First-principles data

Within PBEsol+DMFT, La2Ni4P3 (I-4m2) is found to have a highest long-lived on-site d-electron moment in the paramagnetic (PM) phase of 0.040 μ_B, a max. instantaneous d moment of 0.997 μ_B and a m*/m_band of 1.173. In the lab, BNi2 (I4/mcm) shows a formation enthalpy of -63.8 kJ/mol (tetragonal, 298 K). BNi2 (I4/mcm) was studied in BLYP (remark: doubtful: it includes the strain energy of another functional's geometry), where its enthalpy of formation equals -0.19 eV/atom. BPd (I41/amd) was studied in PBEsol+DMFT, where its highest long-lived on-site d-electron moment in the paramagnetic (PM) phase equals 0.000 μ_B, its max. instantaneous d moment equals 0.850 μ_B and its m*/m_band equals 1.033. Al2Cu3La (P6/mmm) was studied in DFT-HSE06, where its lowest optical phonon frequency at Γ (imaginary shown as negative) equals 44.04 cm-1. Al3Cu3NbNi3Ti2 (Imm2) (at 20 gigapascals) was studied in DFT-PBEsol, where its density of states within about 0.4 eV of the Fermi energy equals 0.342 states/eV per atom. Within DFT-HSE06, Ba2S2Te2Zr (I4/mmm) (uniaxially strained by -1.5% along [001]) is found to have a V/N of 31.2 Å^3/atom. AgGe2Te3 (C2/m) (C2/m-ordered) was studied in DFT-HSE06 (remark: doubtful: it includes the strain energy of another functional's geometry), where its relative energy E_rel (reference: Immm ordering) equals -0.767 meV per atom. B7N5P2 (R3m) was studied in DFT-PBEsol, where its V/N equals 7.3 Å^3/atom. Al6SSe5 (P3m1) (at 0.5 gigapascals) was studied in DFT (LDA), where its calculated minimum direct energy gap equals 1.929 eV. CuMoNi2 (I4/mmm) was studied in DFT-PBEsol, where its density of states within about 0.2 eV of the Fermi energy equals 1.125 states/eV per atom and its average electron speed at the Fermi level equals 1.954 10⁵ m/s. Within HISS, Pd5Ag2Cu2Sn3 (Imm2) (-1.2% uniaxial strain along [001]) is found to have a density of states within about 0.4 eV of the Fermi energy of 0.277 states/eV per atom. Within DFT-PBEsol, Cl5CsFTcTl (Imm2) is found to have a density of states within about 0.4 eV of the Fermi energy of 0.877 states/eV per atom. Within PET-OMAD-S (machine-learned potential), AgBiIn (R3m) is found to have an enthalpy of formation of 0.08 eV/atom. Within DFT (LDA), Ni2Si2Zr (I4/mmm) (under biaxial strain of +2% in the (100) plane, other dimensions fixed) is found to have a calculated E_gap of 0.00 eV. Experimentally, C22H10Cl4N2 (P-1) at ambient pressure has a volume of 12.57 Å³/atom (174 K, diffraction). C22H10Cl4N2 (P-1) (at 6 GPa) was studied in r2SCAN+rVV10, where its V/N equals 9.6 Å^3/atom. SmIr3B (Pm-3m) was studied in mBEEF, where its magnetic moment per atom equals 1.05 μB/atom. ordered Ge2.5Si2.5C2 (R3m) (at 6 gigapascals) was studied in MACE-MPA-0 (machine-learned potential), where its V/N equals 14.6 Å^3/atom. Within LAK, LaNiO3 (Pm-3m) (remark: doubtful: it includes the strain energy of another functional's geometry) is found to have a total-energy difference E − E_R-3c of 19.59 meV per atom. Within DFT-r2SCAN, Hg7Se6Te (R3m) (at 1 gigapascals) is found to have a unit cell dimension a of 4.390 angstrom, a cell parameter along the c axis of 75.28 angstrom, a density of 7.953 g cm⁻³, an average nearest-neighbour interatomic distance of 2.672 angstrom, a shortest bond length from Se to its first coordination sphere of 2.638 angstrom and a longest Se–neighbour distance in the first coordination sphere of 2.680 angstrom. Hf2SnS4Te2 (P3m1) was studied in HSE06+D3(BJ), where its calculated E_gap equals 0.00 eV. Within DFT-PBEsol, CaIrRh3Sr (R3m) (+1% (11-20) biaxial strain) is found to have a density of states within about 0.2 eV of the Fermi energy of 1.086 states/eV per atom, a strain energy per atom of 2.649 meV per atom and an average in-plane stress (tensile positive) of 2.282 GPa. Within DFT-PBEsol, BaAl2Hf2O8 (P-3) (on the lattice of BaAl2Ti2O8) is found to have an elastic constant C13 of 91.21 GPa, an elastic constant C33 of 130.2 GPa, an elastic constant C44 of 12.55 GPa, a Poisson's ratio (Voigt–Reuss–Hill average) of 0.428, an aggregate compressional wave velocity VP of 4.924 km s⁻¹ and a transverse acoustic velocity vT in polycrystalline form of 1.750 km s⁻¹. Experimentally, unstrained BaSbO3 (breathing-distorted cubic perovskite, Fm-3m) has a smallest direct gap of 2.54 eV (powder, 300 K, diffuse reflectance spectroscopy). BaSbO3 (C2/m) (+0.75% uniaxial strain along [001]) was studied in PBEsol+D3, where its calculated minimum direct energy gap equals 1.777 eV. AgAlGeS4 (I-4) was studied in PBE0, where its calculated E_gap equals 4.15 eV. Within MACE-MPA-0 (machine-learned potential), Ru2Si4Ti3V (Amm2) (+3% [010] uniaxial strain, lateral dimensions fixed) (remark: doubtful: it relaxed to a cell whose proportions differ from the given one's by over 8%) is found to have a strain energy per atom of 11.51 meV per atom and an axial stress under uniaxial loading (tensile positive) of 8.291 GPa. Ba2CdF6 (I4/mmm) was studied in HSE06+BSE, where its Eb (lowest direct exciton) equals 1.246 eV, its energy of the first bright exciton equals 5.885 eV and its RI at 589 nm (incl. excitons) equals 1.633. Zn7S2Se2Te3 (C2/m) was studied in DFT-r2SCAN, where its V/N equals 20.4 Å^3/atom. Within SevenNet-0+D3(BJ) (machine-learned potential), AsGa2O7PZn (R3) is found to have a lowest optical phonon frequency at Γ (imaginary shown as negative) of -87.32 cm-1. Within DFT-PBEsol, BaIn6Mg2Sr (C222) (-1.5% (001) biaxial strain) is found to have a density of states within about 0.2 eV of the Fermi energy of 0.303 states/eV per atom, a strain energy per atom of 3.439 meV per atom and an average in-plane stress (tensile positive) of -1.388 GPa. Hf5Se4 (I4/m) was studied in SevenNet-0 (machine-learned potential), where its V/N equals 21.7 Å^3/atom. Within DFT-PBEsol, LaNi2Ge2 (I4/mmm) is found to have an enthalpy of formation of -0.73 eV/atom. Within DFT-r2SCAN, CuHfNS (R-3m) is found to have a V/N of 13.9 Å^3/atom.